DFT results

Task: estimate the r2SCAN result for Cs2Tc3FeAs4 in P4/nmm.
Answer: energy of formation -0.36 eV/atom

Experimentally, Na3AlH6 (P21/c) has a formation enthalpy of -238 kJ/mol.
Q: What does HSE06 give for cubic Na3AlH6 (sodium aluminum hexahydride) in Fm-3m?
A: The energy of formation is -0.18 eV/atom.

Q: What does r2SCAN give for FeCo3N in Pm-3m?
A: The energy of formation is -0.01 eV/atom.

In the lab, Na2TeO3 (P21/c) shows a formation enthalpy of -1003 kJ/mol.
Q: What does r2SCAN give for hexagonal Na2TeO3 (sodium tellurite) in P63?
A: The energy of formation is -1.57 eV/atom.

Q: What does r2SCAN+rVV10 give for monoclinic Ba(OH)2·2H2O in Cm?
A: The energy of formation is -1.47 eV/atom.

Task: estimate the r2SCAN result for cubic Sr2GaAsO6 in Fm-3m.
Answer: energy of formation -2.37 eV/atom

Task: estimate the r2SCANh result for K2CuMoF6 in P-3m1.
Answer: energy of formation -2.48 eV/atom

Q: What does r2SCAN give for Ca3SiH2 in Pnma?
A: The energy of formation is -0.59 eV/atom.

Task: estimate the HSEsol result for CsGeCl3 in P63mc.
Answer: energy of formation -1.40 eV/atom

Task: estimate the PBE result for orthorhombic CeSmAl2O6 in Pmc21.
Answer: energy of formation -3.21 eV/atom

Task: estimate the r2SCAN result for hexagonal La3Cu2Br2 in P-6m2.
Answer: energy of formation -0.97 eV/atom

Q: What does r2SCAN give for monoclinic MnFe(CO3)2 in P2/c?
A: The energy of formation is -1.59 eV/atom.

Q: What does r2SCAN give for orthorhombic EuTa2O6 in Pnma?
A: The energy of formation is -3.28 eV/atom.

Task: estimate the r2SCANh result for trigonal HfW2O8 (hafnium tungstate) in P-3m1.
Answer: energy of formation -2.66 eV/atom

Q: What does r2SCAN give for orthorhombic Rb5TlO4 in P21212?
A: The energy of formation is -1.16 eV/atom.

Q: What does PBEsol give for KNb(CN)4 in P422?
A: The energy of formation is 0.33 eV/atom.

Q: What does r2SCAN+D4 give for triclinic P2NH3I4 in P1?
A: The energy of formation is -0.15 eV/atom.

Task: estimate the r2SCAN+rVV10 result for KLiHgCl4 in Ama2.
Answer: energy of formation -1.61 eV/atom

Task: estimate the r2SCAN result for rhombohedral NaPrMn2O6 in R32.
Answer: energy of formation -2.44 eV/atom

Task: estimate the r2SCAN result for cubic SrCaSi2O6 in Fm-3m (no spin).
Answer: energy of formation -3.03 eV/atom

Task: estimate the r2SCAN result for GaAlP2 in P-4m2.
Answer: energy of formation -0.63 eV/atom

Measurements on Cs2MoO4 (rhombic, Pnma) find a formation enthalpy of -1514.6 kJ/mol (298 K).
Q: What does PBE give for orthorhombic Cs2MoO4 (cesium molybdate) in Fddd?
A: The energy of formation is -2.14 eV/atom.

Task: estimate the r2SCAN+rVV10 result for trigonal Li2PbCl6 in P-31c.
Answer: energy of formation -1.44 eV/atom

Q: What does r2SCAN give for cubic Cs2AgBiF6 in Fm-3m?
A: The energy of formation is -2.48 eV/atom.

Task: estimate the HSE06 result for TlSe-type thallium indium disulfide.
Answer: energy of formation -0.60 eV/atom

Q: What does r2SCAN give for monoclinic Cs2BiInF6 in C2/m?
A: The energy of formation is -2.65 eV/atom.

Q: What does r2SCAN+rVV10 give for ThXeO4F4 in F-43m?
A: The energy of formation is -1.29 eV/atom.

Task: estimate the r2SCAN result for rhombohedral Li9Cr2N7 in R3.
Answer: energy of formation -0.72 eV/atom

Task: estimate the PBE result for MnPt3Zn2 in P4/mmm.
Answer: energy of formation -0.53 eV/atom

Task: estimate the r2SCAN+rVV10 result for rhombohedral Zr2CBr2 in R-3m.
Answer: energy of formation -1.46 eV/atom

Q: What does r2SCAN give for monoclinic LiCuFeF6 in Pc?
A: The energy of formation is -2.48 eV/atom.

Q: What does r2SCAN give for tetragonal CuF3 (copper(III) fluoride) in I4/mcm?
A: The energy of formation is -1.63 eV/atom.